First-principles data

[r2SCAN] AlBr2I (space group Cmcm): cell volume per atom = 33 Å3/atom
[PBEsol] BaPtGa (space group P63/mmc): formation energy = -0.7 eV atom⁻¹
[r2SCAN] Cd3STe2 (space group Imm2): formation energy = -0.6 eV atom⁻¹
[HSE06] NbTaN2 (space group Pmc21): density of electronic states g(E) within roughly 0.2 eV on either side of the Fermi level = 0.191 states/eV per atom
[HSE06] SbInO3 (space group Pnma): calculated band gap Eg = 2.9 eV
[PBEsol] Mg4NaSb3 (space group R-3m): formation energy = -0.4 eV atom⁻¹
[HSE06] TaPt (space group Cmcm), -1.5% biaxial strain in the (010) plane: min. optical phonon freq. at Γ (imag. as negative) = 93.45 cm^-1
[PBEsol] Ba2In2O5 (barium indium oxide) (space group P4/mmm): formation energy = -2.1 eV atom⁻¹
[DD-RSH-CAM] AlB2N2P (space group I-4m2), +3% strain along [001], no Poisson relaxation: calculated minimum direct band gap = 2.402 eV
[r2SCAN] AgAuK2S2 (space group C2/m): volumetric mass density = 4.021 g/cm³, average nearest-neighbor distance ⟨dNN⟩ = 2.608 Å, cell length a = 14.61 Å, lattice parameter b = 4.635 Å, cell parameter along the c axis = 5.454 Å, β angle of the conventional unit cell = 90.20 deg
[r2SCAN] NbScSrBaO6 (space group Cm): volumetric mass density = 5.611 g/cm³, average nearest-neighbor distance ⟨dNN⟩ = 2.141 Å, cell length a = 9.981 Å, lattice parameter b = 5.771 Å, cell parameter along the c axis = 5.781 Å, β angle of the conventional unit cell = 125.3 deg
[SCAN0] ZnMg3RbPAs2 (space group Pmm2), using the CsMg3ZnPAs2 cell parameters: calculated minimum direct band gap = 2.670 eV
[r2SCAN] AlGa2ScN4 (space group Amm2), uniaxial [100] strain of -0.75%: elastic strain energy = 0.574 meV/atom, σ_uniaxial (tensile > 0) = -1.942 GPa
[DD-PBE0] MgSeO4 (magnesium selenate) (space group I-4): calculated band gap Eg = 9.5 eV
[vdW-DF2] Ba4SiGeTe4Se4 (space group Pm): formation energy = -1.2 eV atom⁻¹
[HSE06] Al3NPAs (space group Imm2), under 10 GPa pressure: calculated band gap Eg = 1.4 eV
[r2SCAN] Al2O3 (aluminium oxide) (space group P63/mmc), under 8 GPa pressure: min. optical phonon freq. at Γ (imag. as negative) = 157.0 cm^-1, lattice thermal conductivity (κxx + κyy + κzz)/3 at 300 K = 23.26 W m-1 K-1, κ_lat ⊥ c at 300 K = 22.89 W m-1 K-1, lattice contribution to the c-axis thermal conductivity at 300 K = 23.98 W m-1 K-1, isotopically pure lattice thermal conductivity κ_pure at 300 K, averaged over x, y and z = 23.28 W m-1 K-1; vs measured: Al2O3 (alumina) at ambient pressure: thermal conductivity 30 W/(m K) (ceramic, 298 K); Al2O3 (corundum, R-3c) at ambient pressure: thermal conductivity 0.3 W/(cm K) (in the basal plane, 298 K); Al2O3 (phase not stated) at ambient pressure: thermal conductivity 0.35 W/(cm K), or 35 W/(m K) (along c, 298 K)
[LDA] Rb4SeTe (space group R-3m), (11-20) in-plane biaxial strain of -2.4%: elastic strain energy = 3.915 meV/atom, average in-plane stress (tensile positive) = -0.626 GPa
[PBEsol] Ga3InP4 (space group R3m): cell volume per atom = 21 Å3/atom
[mBJ] RuLaCa2O6 (space group P-1), using the Ba2LaRuO6 cell parameters (remark: doubtful: the cells may differ in a second way, such as a distortion that only some of them made, so their differences needn't come from the stated change): calculated band gap Eg = 2.0 eV
[r2SCAN] ZnCd2MgTe4 (space group P-42m): cell volume per atom = 33 Å3/atom
[r²SCAN-L] Zr2S (space group P-3m1): cell volume per atom = 20 Å3/atom
[PET-MAD-S 1.6 (machine-learned potential)] SnCaSr (space group Pnma): formation energy = -0.8 eV atom⁻¹
[TPSS] BiIn2WO8 (space group Cmmm): density of electronic states g(E) within roughly 0.4 eV on either side of the Fermi level = 0.108 states/eV per atom
[r2SCAN] Ag4Rb2Fr2TeSe3 (space group Cm): cell volume per atom = 33 Å3/atom
[r²SCAN+D3(BJ)] Rb2K2Sr3CaSb4 (space group Fmm2): ε∞ (isotropic average) = 5.415, mean long-wavelength refractive index = 2.327
[r2SCAN] ZnP (space group P-1): cell volume per atom = 18 Å3/atom
[r2SCAN] Ag4Al (space group Immm): cell volume per atom = 17 Å3/atom
[SevenNet-l3i5 (machine-learned potential)] Ti6O (space group P-31m), (11-20) in-plane biaxial strain of -1%: cell volume per atom = 15 Å3/atom; vs measured: unstrained Ti6O (P-31m): volume 15.43 Å³/atom (diffraction)
[HSE06] ZrHgTe2 (space group R-3m): calculated band gap Eg = 0.0 eV
[BLYP] SrRh2As2 (space group I4/mmm): density of electronic states g(E) within roughly 0.2 eV on either side of the Fermi level = 1.033 states/eV per atom
[HSE06] Cd4MgTe2Se3 (space group P1), using the MgZn4Te2Se3 cell parameters: calculated minimum direct band gap = 2.223 eV